{"formula": "Al4AsSb3", "sg": "R3m", "case": "biaxially strained by +3% in the (0001) plane", "xc": "GGA-PBE", "remark": "doubtful: the gap is so narrow that the bands may be inverted", "electron band mass [m0]": 0.09}
{"formula": "CdMn3Se4", "sg": "P3m1", "case": "biaxially strained by +1.6% in the (0001) plane", "xc": "optB86b-vdW+U", "net magnetic moment μ [μB/atom]": 1.88}
{"formula": "ScInN2", "sg": "C2/m", "case": "+4.5% biaxial strain in (001), no Poisson relaxation", "xc": "r²SCAN", "mh* (harmonic average over directions) [m0]": 0.579, "energy relative to the unstrained structure [meV per atom]": 59.07, "average in-plane normal stress (+ tensile, − compressive) [GPa]": 15.91}
{"formula": "InAlPAs", "sg": "Pmm2", "xc": "GGA-PBE", "bulk elastic modulus [GPa]": 64}
{"formula": "HgZn5Te6", "sg": "Cm", "case": "biaxially strained by -2% in the (100) plane", "xc": "GGA-PBEsol", "electron band mass [m0]": 0.07}
{"formula": "CsKPdBr4", "sg": "Pmmm", "xc": "PET-OMAD-S (machine-learned potential)", "minimum optical phonon frequency ω_min at the Γ point (imaginary modes negative) [1/cm]": 50.33}
{"formula": "CdZnO2", "sg": "P-4m2", "case": "+1.5% [110]/[001] shear strain", "xc": "PET-OMAD-S (machine-learned potential)", "minimum optical phonon frequency ω_min at the Γ point (imaginary modes negative) [1/cm]": 93.97}
{"formula": "Pd2HgAg", "sg": "C2/m", "xc": "GGA-PBE", "mean bond length between the Hg site and its 12 nearest neighbours [Å]": 2.904}
{"formula": "Ti2Nb2VN5", "sg": "R3m", "case": "+1.5% biaxial strain in (0001), no Poisson relaxation", "xc": "MACE-MPA-0 (machine-learned potential)", "energy relative to the unstrained structure [meV per atom]": 8.012, "average in-plane normal stress (+ tensile, − compressive) [GPa]": 8.330}
{"formula": "h-boron nitride", "case": "-1.5% [0001] uniaxial strain", "xc": "rev-vdW-DF2", "electron band mass [m0]": 0.50}
{"formula": "BaP2", "sg": "P6/mmm", "xc": "GGA-PBE", "mean atomic volume [Å³/atom]": 24.8}
{"formula": "AuAg7InSn", "sg": "Pm", "case": "+0.8% [001] uniaxial strain", "xc": "GGA-PBEsol", "electronic DOS in a window of about ±0.2 eV centered on the Fermi energy [states/eV per atom]": 0.313, "energy relative to the unstrained structure [meV per atom]": 0.301, "uniaxial stress (tension positive) [GPa]": 0.678}
{"formula": "YLuSi2O7", "sg": "C2/m", "xc": "r²SCAN", "computed Eg [eV]": 5.34}
{"formula": "Mo2Al3", "sg": "I4/mmm", "xc": "r²SCAN", "electronic DOS in a window of about ±0.2 eV centered on the Fermi energy [states/eV per atom]": 0.455}
{"formula": "rocksalt calcia", "case": "under 4 GPa", "xc": "r²SCAN", "mean atomic volume [Å³/atom]": 13.5, "measured": "CaO (Fm-3m) at ambient pressure: volume = 13.95 Å³/atom (298 K, diffraction)"}
{"formula": "TiTa", "sg": "Cmmm", "case": "+3% biaxial strain in the (001) plane", "xc": "rSCAN", "mean atomic volume [Å³/atom]": 17.8}
{"formula": "LaNi3B2", "sg": "P6/mmm", "case": "lattice parameters set to LaRh3B2 values", "xc": "GGA-PBEsol", "computed Eg [eV]": 0.00}
{"formula": "Sr3Sn2O7", "sg": "I4/mmm", "xc": "GGA-PBEsol", "mh* (harmonic average over directions) [m0]": 1.261}
{"formula": "LiAlTi2O6", "sg": "P4/mmm", "xc": "SevenNet-0 (machine-learned potential)", "minimum optical phonon frequency ω_min at the Γ point (imaginary modes negative) [1/cm]": -317.2}
{"formula": "NaHNb2O6", "sg": "R3", "xc": "GGA-PBE", "formation energy per atom [eV/atom]": -2.18}
{"formula": "BaSrLaRuO6", "sg": "R3", "xc": "AM05", "net magnetic moment μ [μB/atom]": 0.30}
{"formula": "BaZnC2O6", "sg": "R-3m", "xc": "WC", "remark": "doubtful: it includes the strain energy of another functional's geometry", "formation energy per atom [eV/atom]": -1.87}
{"formula": "PbBaZr2O6", "sg": "P4/mmm", "case": "-1% [100] uniaxial strain", "xc": "GGA-PBE", "mean atomic volume [Å³/atom]": 14.9}
{"formula": "Cs2CuInBr6", "sg": "P4/mmm", "xc": "SevenNet-l3i5 (machine-learned potential)", "formation energy per atom [eV/atom]": -1.17}
{"formula": "In2GaAlSe6", "sg": "Cm", "xc": "LDA", "electron band mass [m0]": 0.15}
{"formula": "TiMoCoAl5", "sg": "P4/mmm", "case": "+0.5% [100] uniaxial strain", "xc": "LDA", "mean atomic volume [Å³/atom]": 14.0}
{"formula": "CuGaW2O8", "sg": "P2", "xc": "GGA-PBE", "computed Eg (direct) [eV]": 0.617}
{"formula": "Sn2SeTe", "sg": "R-3m", "xc": "GGA-PBE", "formation energy per atom [eV/atom]": -0.35}
{"formula": "ScAlB2N4", "sg": "Pm", "case": "-3% [001] uniaxial strain", "xc": "GGA-PBEsol", "computed Eg (direct) [eV]": 2.220}
{"formula": "BaCaTi2O6", "sg": "Pmm2", "xc": "GGA-PBE", "electron band mass [m0]": 0.68}
{"formula": "Fe7Co", "sg": "P2/m", "xc": "GGA-PBEsol", "electronic DOS in a window of about ±0.2 eV centered on the Fermi energy [states/eV per atom]": 0.722, "degree of spin polarisation around EF [%]": 20.04, "largest on-site spin moment [μ_B]": 2.511}
{"formula": "Hf2S2SeTe", "sg": "P3m1", "xc": "LDA", "electronic DOS in a window of about ±0.2 eV centered on the Fermi energy [states/eV per atom]": 0.351}